First-principles data

Formula; Symmetry; System; observed; Method; Remark; Result
MoSe2; -; sheet; -; DFT-LDA; -; workfunction 4.82 eV
ordered ZnSe₀.₅S₀.₅; P3m1; -; -; DFT (PBE); -; calculated band-gap energy 1.31 eV
Mg₃SeTe₂; Imm2; ε_biax = +2.25% in the (010) plane; -; CHGNet 0.3.0 (machine-learned potential); -; volume 32.3 Å3/atom
HgIn; R-3m; +2.4% biaxial (0001) strain at constant perpendicular cell length; -; r2SCAN meta-GGA; doubtful: the k-mesh, or the interpolation on it, may be too coarse; lowest q = 0 optical phonon frequency ν_opt (minus sign if imaginary) 57.99 1/cm
Ru2NiAg; R-3m; -; -; PET-OMat-S (machine-learned potential); -; lowest q = 0 optical phonon frequency ν_opt (minus sign if imaginary) 71.90 1/cm
H₂SeO₃; P1; at a pressure of 6 GPa; -; r2SCAN+D3(BJ); -; electron band mass 0.93 m_0
GaInAlN₃; P3m1; -; -; PET-OMat-S (machine-learned potential); -; E_form -0.25 eV per atom
ordered Hf₀.₂₅Zr₀.₇₅O₂; P-4m2; -; -; DFT (PBE); -; "lattice parameter along the a axis 3.610 Å; c-axis length 10.51 Å; theoretical density 7.034 g/cc; mean distance to the closest neighbouring atom 2.074 Å; shortest Zr–neighbor distance in the first coordination shell 2.073 Å; first-shell Zr bond distance (max.) 2.075 Å"
hcp scandium; P6₃/mmc; at a pressure of 1.5 GPa; Sc (P63/mmc) at ambient pressure: highest zone-centre phonon 230.5 cm⁻¹ (inelastic neutron scattering); PET-OMat-S (machine-learned potential); without LO-TO splitting; highest Γ-point phonon frequency 235 1/cm
ZrTiO4; Pc; -; ZrTiO4 (orthorhombic alpha-PbO2 type, disordered, Pbcn): formation enthalpy -2015 kJ/mol, or -3.481 eV/atom (powder, 298 K, oxide-melt solution calorimetry with tabulated oxide enthalpies); DFT (PBEsol); -; E_form -3.31 eV per atom
NaNCO; R3m; -; -; GLLB-SC; -; electron band mass 0.68 m_0
Ta₂Nb₂VN₅; Imm2; -; -; PET-OMAD-S (machine-learned potential); -; volume 10.2 Å3/atom
Ac₂ZnSn; Fm-3m; ε_biax = -0.5% in the (001) plane; -; MACE-MPA-0 (machine-learned potential); -; "E_strained − E_unstrained 0.174 meV per atom; mean biaxial stress (tension positive) -0.180 GPa"
CsTmNiTe3; Cmcm; -; -; DFT (PBE); -; E_form -1.10 eV per atom
rhombohedral LaAlO3; R-3c; -; band gap 5.6 eV (single crystal, optical measurement); DFT (PBEsol); -; calculated lowest direct band-gap energy E_dir 3.977 eV
MnCoNi6; P4/mmm; +3% uniaxial strain along [001]; -; DFT (PBE); -; volume 11.3 Å3/atom
ScInAl2O6; R3; +2% biaxial strain in the (11-20) plane; -; MACE-MPA-0 (machine-learned potential); -; volume 10.6 Å3/atom
W₃Ag; P2/m; -; -; MACE-MPA-0 (machine-learned potential); -; lowest q = 0 optical phonon frequency ν_opt (minus sign if imaginary) 48.49 1/cm
ordered HgS₀.₂₅Se₀.₇₅; Cm; -; -; PET-MAD-S 1.6 (machine-learned potential); -; "isotropic shear modulus μ (Hill approximation) 13.55 GPa; E_VRH 37.14 GPa; Hill-averaged Poisson ratio 0.371; speed of sound (longitudinal, polycrystalline) 2.928 km/s; S-wave velocity of the polycrystalline material 1.327 km/s; Debye characteristic temperature from elastic data 145.1 K"
PbCd₃Te₄; R3m; -; -; DFT (PBE); -; E_form -0.39 eV per atom
YSi2; P6/mmm; +1% biaxial strain in the (0001) plane; -; DFT-LDA; -; lowest q = 0 optical phonon frequency ν_opt (minus sign if imaginary) 134.8 1/cm
Cd4SeTe3; I-42m; -; -; DFT (PBEsol); -; E_form -0.42 eV per atom
ordered PbCd₂Se₁.₅Te₁.₅; P3m1; -; -; DFT (PBEsol); -; E_form -0.35 eV per atom
cubic BZO; Pm-3m; ε_biax = +3% in the (001) plane; -; PET-MAD-S 1.6+D3(BJ) (machine-learned potential); -; "E_strained − E_unstrained 26.84 meV per atom; mean biaxial stress (tension positive) 9.096 GPa"